formula	space group	case	expt.	theory	remark	result
monoclinic ordered Ge0.8Si0.2	C2/m	-	-	DFT (PBE)	-	lattice constant a 6.988 angstrom; lattice constant b 4.037 angstrom; length of lattice vector c 16.59 angstrom
InAlPAs	P3m1	-	-	SevenNet-0 (machine-learned potential)	-	Hill shear modulus 26.40 GPa; Young's modulus (Voigt–Reuss–Hill average) 69.79 GPa; elastic stiffness c11 101.1 GPa; elastic stiffness c12 50.46 GPa; elastic stiffness c13 42.77 GPa; elastic stiffness c33 113.6 GPa
TaNbC	P3m1	-	-	WC	doubtful: it includes the strain energy of another functional's geometry	ΔEf -0.61 eV atom⁻¹
Ta2Sn2Se5S3	-	sheet	-	DFT (r2SCAN)	-	average DOS within approximately ±0.4 eV of the Fermi level 0.327 states/eV per atom; ΔE_mix vs. isostructural 2D TaSnS4 and 2D TaSnSe4 -5.554 meV/atom
rhombohedral nickel monoaluminide (NiAl)	R-3m	-	-	DFT (PBE)	-	average DOS within approximately ±0.4 eV of the Fermi level 0.498 states/eV per atom
α-quartz SiO2	P3221	(0001) surface, 14.7 Å film	SiO2 (amorphous): electron affinity 0.9 eV (298 K)	HSE06@PBE	-	electron affinity 4.29 eV
orthorhombic TiMoSi4	F222	(110) facet, 8.0 Å thick layer	-	MACE-MPA-0 (machine-learned potential)	-	E_surf 2.38 J m-2
hexagonal SrCuSb	P63/mmc	neutral Sb on the Cu site, supercell size: 24 atoms, reference: pure elements	-	DFT (PBE)	-	energy of formation 1.03 eV
rhombohedral ScTaC2	R-3m	(11-20) facet, 4.8 Å thick layer	-	DFT (PBEsol)	-	work function Φ 3.95 eV
trigonal ordered HfS1.5Se0.5	P3m1	neutral Se vacancy, supercell size: 24 atoms, reference: pure elements	-	PBE+D3(BJ)	doubtful	energy of formation 3.67 eV
aluminum (Al)	-	(111) facet, 20.9 Å thick layer	-	DFT (PBEsol)	-	average DOS within approximately ±0.2 eV of the Fermi level 0.370 states/eV per atom
trigonal magnesium germanium nitride (MgGeN2)	P3m1	(11-20) facet, 6.5 Å thick layer	MgGeN2 (Pna21): band gap 4.28 eV (film, optical transmittance)	hybrid DFT (HSE06)	-	calculated minimum vertical band gap 2.201 eV
SnBiSbTe4	R3m	sheet, 2 layers	-	hybrid DFT (HSE06)	doubtful	electron affinity 4.25 eV
cubic ordered Sn0.125Si0.375Ge0.5	P-43m	-	-	PW91	-	average volume per atom 23.8 A^3/atom
Nb3WSi8	Immm	neutral Si vacancy (site 1 of 3), 36-atom cell	-	DFT (PBE)	-	average DOS within approximately ±0.4 eV of the Fermi level 0.371 states/eV per atom
trigonal Zn6S2Se3Te	P3m1	neutral S vacancy (site 1 of 2), supercell size: 36 atoms, reference: pure elements	-	PET-OMAD-S (machine-learned potential)	-	energy of formation 3.65 eV
CaBi2	Cmcm	(001) surface, 9.0 Å film	bulk CaBi2 (Cmcm): band gap 0 eV (a metal, no gap)	rSCAN	-	calculated E_gap 0.00 eV
rock-salt zirconium nitride	Fm-3m	-	-	WC	-	average DOS within approximately ±0.4 eV of the Fermi level 0.327 states/eV per atom
rhombohedral CuAlTi2O6	R3	neutral Cu vacancy, 40-atom simulation cell	-	DFT (PBEsol)	-	total magnetic moment per cell 1 μB; highest spin moment of any atom 0.262 μB
tetragonal BaCr2As2	I4/mmm	(101) facet, 3.8 Å thick layer	-	DFT (PBE)	not the ground state	net magnetic moment μ 1.60 Bohr magnetons per atom
trigonal ordered CdS0.5Te0.5	P3m1	(11-20) facet, 8.7 Å thick layer	-	PET-OMAD-S (machine-learned potential)	-	E_surf 0.20 J m-2
monoclinic Ga4Al2N4SbP	Cm	-	-	DFT (PBE)	doubtful	average DOS within approximately ±0.4 eV of the Fermi level 0.120 states/eV per atom
monoclinic ordered Mg0.5Zn0.25Cd0.25WO4	C2	-	-	DFT (PBE)	doubtful: it includes the strain energy of another functional's geometry	ΔEf -2.19 eV atom⁻¹
CrWMo2O12	P1	-	-	PBE+U	doubtful	hole effective mass (harmonic mean over directions) 1.813 m_e
tetragonal Al2GaAs3	I-4m2	(100) facet, 10.0 Å thick layer	-	DFT (PBE)	-	ionisation energy 5.18 eV
beta-TaNO	P21/c	(001) facet, 7.6 Å thick layer	bulk TaNO (P21/c): smallest direct gap 2.67 eV (powder, optical)	HSEsol	-	calculated minimum vertical band gap 2.884 eV
orthorhombic ordered TiSn0.5Ge0.5O4	Immm	-	-	rigid-ion Morse (force field)	doubtful: the cell and its end members may not have kept one structure	enthalpy of mixing ΔH_mix from the Cmmm end members TiSnO4 and TiGeO4 15.42 meV/atom
monoclinic AlB3N4	Pm	neutral N vacancy (site 1 of 4), 32-atom simulation cell	-	vdW-DF-C09	-	total magnetic moment per cell 1 μB; highest spin moment of any atom 0.217 μB
Cd2SeTe	Pmn21	(100) surface, 4.4 Å film	-	PBE0@PBE	-	calculated minimum vertical band gap 3.646 eV
tetragonal ordered Ni3Ge0.5Si0.5	P4/mmm	-	-	SevenNet-0 (machine-learned potential)	-	average volume per atom 11.0 A^3/atom
hexagonal LuAuGe	P63mc	(11-20) facet, 6.5 Å thick layer	-	DFT (PBE)	-	average DOS within approximately ±0.2 eV of the Fermi level 0.560 states/eV per atom
monoclinic ordered TiSi0.5Ge0.5	C2/m	(100) facet, 8.9 Å thick layer	-	DFT (PBE)	-	E_surf 1.05 J m-2